Simulation summary

[PBEsol] anosovite-type tantalum(V) nitride, ε_[001] = -1.5%, uniaxial: strain energy = 3.124 meV/atom, tension-positive uniaxial stress = -5.166 GPa
[r2SCAN] SrHg2P2 (space group P-3m1): average volume per atom = 24.4 A^3/atom
[HSE06] La4MoSbSe2 (space group P2/m): formation energy = -1.12 eV atom⁻¹
[SCAN] CdMgSe2 (space group P3m1): effective mass of electrons = 0.16 m0
[PBEsol+SOC] Ba2IrScO6 (space group Fm-3m) (remark: doubtful): density of states within about 0.2 eV of the Fermi energy = 0.457 states/eV per atom
[r2SCAN] Na6FeS4 (space group P6_3mc): calculated band-gap energy = 0.00 eV
[MACE-MPA-0 (machine-learned potential)] PdPtMnTe6 (space group P312): average volume per atom = 26.3 A^3/atom
[GW (G0W0@PBEsol)] CsLiO8BrCl (space group R3m): onset energy of strong light absorption (abs. coeff. 10/μm) = 8.352 eV, R(589 nm) = 4.865 %, refractive index at a wavelength of 589 nm = 1.566, extinction coefficient at 589 nm = 0.000, refractive index at a wavelength of 193 nm = 1.686, extinction coefficient at 193 nm = 0.000
[B3PW91] CaZnCdSeO6 (space group R3) (remark: doubtful: the cells may differ in a second way, such as a distortion that only some of them made, so their differences needn't come from the stated change): calculated band-gap energy = 3.72 eV
[LDA] C2N2S2Se (space group Pnma), under 1 GPa pressure: effective mass of electrons = 0.66 m0
[r2SCAN] Ba4AsTe2Br (space group I4/mmm): bulk modulus B = 29 GPa
[PBEsol] Hf2PdNi3Al2 (space group P3m1): formation energy = -0.69 eV atom⁻¹
[SCAN] NiAl3 (nickel trialuminide) (space group Pmmm), (001) plane strained biaxially by -0.8%: density of states within about 0.2 eV of the Fermi energy = 0.362 states/eV per atom, ⟨v_F⟩ = 8.209 10⁵ m/s, strain energy = 0.998 meV/atom, mean in-plane stress σ_∥ (positive = tensile) = -0.727 GPa
[HSE06] Ti3In (space group P4/mmm) (remark: doubtful: the cell is unstable against strain in DFT): VRH shear modulus G = 57.24 GPa, aggregate Young's modulus Y (VRH) = 148.1 GPa, second-order elastic constant C11 = 164.6 GPa, second-order elastic constant C12 = 96.78 GPa, second-order elastic constant C13 = 106.7 GPa, second-order elastic constant C33 = 130.6 GPa
[SOGGA11] beta-molybdenum disilicide, ε_[0001] = +1.5%, uniaxial: average volume per atom = 13.7 A^3/atom [observed: unstrained MoSi2 (I4/mmm): volume 13.42 Å³/atom (diffraction)]
[MEAM (force field)] Ca3Mg (space group Cmcm), ε_[001] = +0.75%, uniaxial: strain energy = 0.204 meV/atom, tension-positive uniaxial stress = 0.232 GPa
[r2SCAN] Mg3Pd3P4 (space group P-43m), on the lattice of Mg3Cu3P4 (remark: doubtful): density of states within about 0.2 eV of the Fermi energy = 0.431 states/eV per atom
[r2SCAN] MgCd4Se5 (space group I-4): bulk modulus B = 52 GPa
[r2SCAN] Fe2Co2Ga (space group R-3m): lowest ω_opt(Γ) (< 0 if imaginary) = 199.0 cm^-1
[r2SCAN] FePt3Ni2 (space group P-1), P-1 order: density of states within about 0.4 eV of the Fermi energy = 0.765 states/eV per atom, spin polarisation of the electronic states near the Fermi level = -56.09 %, maximum spin magnetic moment on a single atom = 3.388 Bohr magnetons, ΔE vs. C2/m order = -17.14 meV/atom
[PET-OMat-S (machine-learned potential)] Hf2Nb3MoC4 (space group P3m1): lowest ω_opt(Γ) (< 0 if imaginary) = -51.00 cm^-1
[r2SCAN] LiRuO3 (space group R-3c): a-axis lattice constant = 5.073 Å, c-axis lattice parameter = 12.96 Å, theoretical density = 5.384 g/cm3, nearest-neighbor distance averaged over all atoms = 1.896 Å
[HSE06+D3(BJ)] SrRuAs (space group P4/nmm): average volume per atom = 22.5 A^3/atom
[SevenNet-0 (machine-learned potential)] In6AlAs2P5 (space group Cm): VRH shear modulus G = 27.66 GPa, aggregate Young's modulus Y (VRH) = 71.59 GPa, Poisson's ratio (Voigt–Reuss–Hill average) = 0.294, Vickers hardness (empirical model) = 4.177 GPa, v_L (polycrystal) = 4.537 km/s, aggregate shear-wave velocity V_S = 2.451 km/s